formula & space group & case & method & remark & result & lab value \\
\hline
AcO & P-3m1 & - & r²SCAN+rVV10 & the magnetic order is undecided & net moment 0.06 μB/atom & - \\
Na3B3C20 & Pm-3n & - & r2SCAN & - & bulk modulus 322 GPa & - \\
K$_{2}$VP$_{2}$O$_{8}$ & P-3, #147 & - & harmonic phonons (r²SCAN+U, with PBEsol+U's Born charges) & - & lowest optical phonon at Γ (negative if imaginary) by r2SCAN+U 104 cm⁻¹; highest phonon at Γ without the LO shift by r2SCAN+U 1158 cm⁻¹; lowest phonon among the waves that double the cell (negative if imaginary) by r2SCAN+U -28 cm⁻¹; most imaginary phonon (negative, or 0 if there is none) by r2SCAN+U -28 cm⁻¹; top of the phonon spectrum by r2SCAN+U 1165 cm⁻¹ & - \\
Al$_{3}$Hf$_{2}$C$_{4}$ & P6$_{3}$/mmc, #194 & (0001)-oriented surface & RPBE & on the Al side of (0001), next to Al, C and Hf & energy of N2's fragments side by side in RPBE 0.55 eV & - \\
Zn$_{4}$Co$_{4}$La$_{7}$LiNaB$_{4}$ & I4mm, #107 & - & r²SCAN+rVV10 & - & net moment 0.00 μB/atom & - \\
Ir2SnSb4Te & Pnnm & - & r2SCAN & - & shear modulus 65 GPa; Young's modulus 162 GPa & - \\
GaAsO$_{4}$ (gallium(III) arsenate) & Imma, #74 & - & r²SCAN+rVV10 & - & bulk modulus 116 GPa & - \\
Y$_{2}$AsO$_{2}$ & P4$_{2}$/mnm, #136 & - & r2SCAN & - & volume 19.2 Å³/atom & - \\
Ti$_{4}$MnSr$_{3}$O$_{12}$ & P4$_{2}$/nmc, #137 & (112)-oriented surface & r²SCAN+U & - & surface energy 1.56 J/m2 & - \\
Nb$_{6}$O & P-1, #2 & - & r2SCAN & - & net moment 0.00 μB/atom & - \\
Bi$_{3}$YBa$_{3}$ & Cmce, #64 & - & r²SCAN+rVV10 & - & density 6.04 g/cm³; energy above competing phases 64 meV/atom; cohesive energy 3.76 eV/atom & - \\
Sc2O & P-3m1 & - & r²SCAN+rVV10 & - & largest atomic moment 0.26 μB; magnetisation 0.00 T; size of the spin polarisation at Fermi level 0.00 %; lead of parallel spins over the best other order -41 meV per magnetic atom & - \\
TlInCl2 & P4mm & - & HSE06 & - & theoretical least direct gap 1.83 eV & - \\
LaBN$_{2}$ & Pnma, #62 & - & r2SCAN & - & volume 12.6 Å³/atom & LaBN2 (P-1): volume 12.64 Å³/atom (diffraction) \\
Pt2Sc2O7 & Fd-3m & - & HSE06 & - & bulk modulus in HSE06 233 GPa; shear modulus in HSE06 125 GPa; Young's modulus in HSE06 318 GPa & - \\
InPtMg$_{2}$ & P6$_{3}$/mmc, #194 & - & r2SCAN & - & bulk modulus 89 GPa & - \\
AcF$_{3}$ (actinium(III) fluoride) & P6$_{3}$/mmc, #194 & - & r2SCAN & - & bulk modulus 110 GPa & - \\
Pt$_{4}$Si$_{3}$As & P2$_{1}$, #4 & - & PBEsol & - & density 12.49 g/cm³; energy above competing phases 114 meV/atom; states at Fermi level 0.31 per eV per atom & - \\
Cu3GaAl8O15 & Cm & - & r2SCAN & - & energy of formation -2.71 eV/atom & - \\
Dy3YSe6 & R-3 & - & HSE06 & 4f levels left out & theoretical band gap 3.06 eV & - \\
M-fergusonite thulium orthoniobate & - & - & the study of doping limits (r²SCAN, against HSE06's band edges) & - & n-type doping limit below the conduction-band bottom 0.49 eV; p-type doping limit above the valence-band top 1.30 eV & - \\
Hf$_{4}$Lu$_{2}$SrS$_{12}$ & P-31m, #162 & - & r²SCAN+rVV10 & - & volume 24.4 Å³/atom & - \\
Sr$_{3}$GeO$_{5}$ & Pa-3, #205 & - & r²SCAN+rVV10 & - & bulk modulus 95 GPa & - \\
Si7C7H4 & Amm2 & - & r²SCAN+rVV10 & - & energy of formation -0.25 eV/atom & - \\